Simulation summary

Calculations on a two-dimensional structure of rhombohedral BN (number of layers: 1) with PBE0@PBE yield a calculated direct band gap of 6.830 eV. In experiments on BN (hexagonal (layered), P63/mmc), the smallest direct gap is 6.42 eV (film, 300 K, photocurrent excitation spectroscopy).
Calculations on Rb₂SiF₆ in Fm3̄m, cubic with HSE06@PBE yield a calculated direct band gap of 9.604 eV.
Calculations on alpha-Al₂O₃ in R3̄c, rhombohedral with HSE06@PBE yield a calculated direct band gap of 7.686 eV. Measurements on it find a band gap of 8.8 eV (α (sapphire)).
Calculations on a two-dimensional structure of ZrSSe in P3m1, trigonal (thickness of 3 layers) with LDA yield a calculated direct band gap of 1.047 eV.